DFT results

HfVS₄ [P4̄m2] | RPBE | magnetic moment 0.17 μB/atom
fluorite-type PtAl2 [Fm-3m] | PBEsol | elastic constant C44 46.68 GPa
hexagonal close-packed Pd, under biaxial strain of +2% in the (101̄0) plane, other dimensions fixed | GFN1-xTB (tight binding) | lowest optical phonon at the zone centre (negative if imaginary) 52.01 cm⁻¹
MnGeS₂ [C2/m], in the unit cell of MnSnS₂ | TPSS | largest spin moment on one atom 4.319 μB
Zr₂Ta₃NbN₆ [P6̄m2] | SevenNet-l3i5 (machine-learned potential) | lowest optical phonon at the zone centre (negative if imaginary) 64.29 cm⁻¹
Ru₃Co₂Ni [Cmmm] | PET-OMat-S (machine-learned potential) | shear modulus (Hill average) 124.6 GPa | Young's modulus (Hill average) 317.5 GPa
Ca₂CdSb [Amm2] | PBE+D3(BJ) | theoretical band gap 0.00 eV
2H-YCuO2 [P63/mmc] | PBE | lattice constant a 3.552 Å | lattice constant c 11.45 Å | density 4.897 g/cm³ | mean distance to the nearest neighbour 1.949 Å | shortest distance from O to its first shell of neighbours 1.833 Å | longest distance from O to its first shell of neighbours 1.833 Å [experiment: a = 3.522, c = 11.42 Å (powder)]
Sn2GeSi [P-4m2], -1% biaxial strain in the (001) plane | PBEsol | strain normal to the (001) plane 0.916 %
CaCoSi₂O₆ pyroxene | PBEsol | volume 10.9 Å³/atom [experiment: volume = 11.09 Å³/atom (diffraction)]
Cd₂InAl₃O₈ [Cm], biaxially strained by +4.5% in the (001) plane | PBE | theoretical band gap 0.95 eV
NiPt₆Ge [P4/mmm] | WC | theoretical band gap 0.00 eV
HfGeSi₂O₈ [I4̄m2] | PBEsol | hole mass (harmonic mean over directions) 1.984 m_e
CaSnO₃ [Pm3̄m], in the unit cell of CaTiO₃ | r2SCAN | mean distance to the nearest neighbour 2.086 Å | mean distance from the Sn site to its 6 nearest neighbours 1.926 Å
CaAl2Si2 [P-3m1] | SCAN | volume 20.9 Å³/atom [experiment: volume = 21.11 Å³/atom (diffraction)]
lepidocrocite (HFeO2) [Cmcm], at 10 GPa | r2SCAN (remark: not the ground state) | largest spin moment on one atom 4.169 μB [experiment: HFeO2 (Pnma): ordered moment = 4.45 μB (for Fe, at 15 K, by neutron diffraction, on a powder)]
FeCdSb2S2 [Pm] | PBEsol | theoretical band gap 0.00 eV
GeSi₃O₈ [Immm], at p = 8 GPa | PBEsol | lattice constant a 5.434 Å | lattice constant b 5.927 Å | lattice constant c 5.971 Å | density 4.920 g/cm³ | mean distance to the nearest neighbour 1.769 Å | shortest distance from O to its first shell of neighbours 1.753 Å
VPd₃Ni₂SiGe₂ [Pm], biaxially strained by +1.2% in the (001) plane | revPBE | magnetic moment 0.19 μB/atom
LiTiSe₂ [P3̄m1], in the unit cell of LiTiS₂ | revPBE | density of states within about 0.2 eV of the Fermi level 0.436 states/eV per atom | mean Fermi velocity 4.459 10⁵ m/s
TaMoIr₃Co₃ [Pm] | r2SCAN | theoretical band gap 0.00 eV
IrCu [P4/mmm] | PBEsol | bulk modulus 260 GPa
VB [Cmcm], in the unit cell of MoB | r2SCAN | mean distance to the nearest neighbour 2.085 Å | mean distance from the V site to its 7 nearest neighbours 2.358 Å
TaRu₂ [Fd3̄m] | PBEsol | density of states within about 0.2 eV of the Fermi level 1.221 states/eV per atom
Ga₃AlP₂As₂ [Cm], -0.75% axial strain in the [001] direction | PBE | lattice constant a 13.20 Å | lattice constant b 3.986 Å | lattice constant c 6.834 Å | density 4.204 g/cm³ | mean distance to the nearest neighbour 2.407 Å | shortest distance from Al to its first shell of neighbours 2.387 Å
wurtzite GaN, biaxially strained by +3% in the (112̄0) plane | Stillinger-Weber (force field) | volume 11.9 Å³/atom [experiment: unstrained GaN (P63mc): volume = 11.52 Å³/atom (diffraction)]
MgAlLuO₄ [I4mm] | PBEsol | density 6.477 g/cm³ | mean distance to the nearest neighbour 1.855 Å | lattice constant a 3.718 Å | lattice constant c 10.77 Å | mean distance from the Al site to its first shell of neighbours 1.769 Å
Sn4Ge4Te9S3 [P1], -4.5% uniaxial strain along [100], other dimensions held | rVV10 | theoretical smallest direct gap 0.268 eV
YInGa2O6 [P-3m1] | PBEsol | electron effective mass 0.29 m_e
ScInO3 [R32] | PBE0 | theoretical band gap 5.21 eV
SnPSe3 [P21/c], -3% uniaxial strain along [100] | LDA | volume 23.4 Å³/atom [experiment: unstrained SnPSe3 (P21/c): volume = 25.23 Å³/atom (diffraction)]
stannite-type Cu₂ZnSnS₄, +0.8% axial strain in the [001] direction | PBEsol | energy relative to the unstrained cell 0.178 meV/atom | uniaxial stress, positive in tension 0.425 GPa